PBEsol+U run on huntite-type B4Fe3LaO12 (remark: not the ground state) finished: highest spin magnetic moment among all atomic sites = 4.253 μB
PBE+U run on tetragonal EuLiPdSi2 [P4/nmm, No. 129] finished: highest spin magnetic moment among all atomic sites = 6.690 μB
PBEsol run on tetragonal chromium(III) nitride (CrN) [I4/mmm, No. 139], at 2.5 GPa finished: highest spin magnetic moment among all atomic sites = 2.105 μB; vs measured: CrN (orthorhombic antiferromagnetic, Pnma) at ambient pressure: ordered moment 2.36 μB (for Cr, neutron diffraction)
PBE run on orthorhombic Co2IrMn2Ta [Pmma, No. 51] finished: highest spin magnetic moment among all atomic sites = 2.740 μB
HSE06 run on TiVO4 [Pmn21] finished: highest spin magnetic moment among all atomic sites = 0.807 μB
PBEsol run on orthorhombic F4MgNi [Cmmm, No. 65] finished: highest spin magnetic moment among all atomic sites = 1.686 μB
LDA run on monoclinic nickel hexathiohypodiphosphate (NiPS3) [C2/m, No. 12] finished: highest spin magnetic moment among all atomic sites = 0.980 μB; vs measured: ordered moment 1.05 μB (monoclinic layered honeycomb, for Ni, quoted from earlier experiment)
HSE06 run on triclinic CuF8Na4Pd [P-1, No. 2], +2.4% biaxial strain in the (001) plane finished: highest spin magnetic moment among all atomic sites = 0.811 μB
PBE run on Mg3MnTe4 [P-4m2], +2.25% biaxial strain in the (001) plane, other dimensions held finished: highest spin magnetic moment among all atomic sites = 4.216 μB, E_strained − E_unstrained = 7.509 meV per atom, half-trace of the in-plane stress tensor (compression negative) = 1.544 GPa
r2SCAN run on rhombohedral Ba3FeInO6 [R-3c, No. 167] finished: highest spin magnetic moment among all atomic sites = 4.090 μB
PBEsol run on tetragonal Co4MgO5 [I-4, No. 82] finished: highest spin magnetic moment among all atomic sites = 2.513 μB
PBE+U run on orthorhombic Mn4O13V2 [Fmmm, No. 69] finished: highest spin magnetic moment among all atomic sites = 3.290 μB
PBE run on orthorhombic CuFeMg2Sb2 [Pnma, No. 62] finished: highest spin magnetic moment among all atomic sites = 2.150 μB
PBE run on orthorhombic BaBiNi [Pnma, No. 62] finished: highest spin magnetic moment among all atomic sites = 0.000 μB
PBE run on Ca3Sc2Mn17Ge8 [Amm2] finished: highest spin magnetic moment among all atomic sites = 2.570 μB
r2SCAN run on monoclinic CrNi2O6V [P21/m, No. 11] finished: highest spin magnetic moment among all atomic sites = 2.770 μB
PBE+U run on Ti3TlNi4O12 [R-3] finished: highest spin magnetic moment among all atomic sites = 1.770 μB
LDA (VWN) run on chromic chloride (CrCl3), isolated sheet finished: highest spin magnetic moment among all atomic sites = 2.709 μB
PBE+U run on EuIr4B4 [P42/n] finished: highest spin magnetic moment among all atomic sites = 6.670 μB
PBE+U run on rhombohedral CrFe3O6 [R3, No. 146] finished: highest spin magnetic moment among all atomic sites = 4.260 μB
vdW-DF-C09 run on trigonal S3SeV2 [P3m1, No. 156], on the lattice of Hf2S3Se finished: highest spin magnetic moment among all atomic sites = 1.281 μB
LDA run on FeGeSiO6 [P2] finished: highest spin magnetic moment among all atomic sites = 2.951 μB
PBEsol run on cubic manganese aluminum (MnAl) [Pm-3m, No. 221] finished: highest spin magnetic moment among all atomic sites = 1.786 μB; vs measured: MnAl (τ, P4/mmm): ordered moment 1.94 μB (for Mn)
PBE run on EuPbTe2 [R-3m], +0.8% uniaxial strain along [0001] finished: highest spin magnetic moment among all atomic sites = 6.639 μB, E_strained − E_unstrained = 0.202 meV per atom, applied uniaxial stress (σ > 0 for tension) = 0.276 GPa
PBEsol run on orthorhombic CdO3V [Cmcm, No. 63], started as Cmcm finished: highest spin magnetic moment among all atomic sites = 0.965 μB
r2SCAN run on Mn4InGaO7 [P63/mmc] finished: highest spin magnetic moment among all atomic sites = 4.460 μB
r2SCAN run on monoclinic MnO8RbSn3 [Cm, No. 8] finished: highest spin magnetic moment among all atomic sites = 3.790 μB
r2SCAN run on orthorhombic BaCoF4 [Cmc21, No. 36] finished: highest spin magnetic moment among all atomic sites = 2.767 μB; vs measured: ordered moment 3.4 μB (for Co, 4.7 K)
PBEsol run on orthorhombic CaMnO6SrZr [Pmmm, No. 47] finished: highest spin magnetic moment among all atomic sites = 2.651 μB
PBE+U run on Na14Mn2O9 [P-3] finished: highest spin magnetic moment among all atomic sites = 4.510 μB
PBE run on hexagonal Mn3NiWZr9 [P63/mmc, No. 194] finished: highest spin magnetic moment among all atomic sites = 0.000 μB
PW91 run on SeTeV, isolated sheet finished: highest spin magnetic moment among all atomic sites = 0.931 μB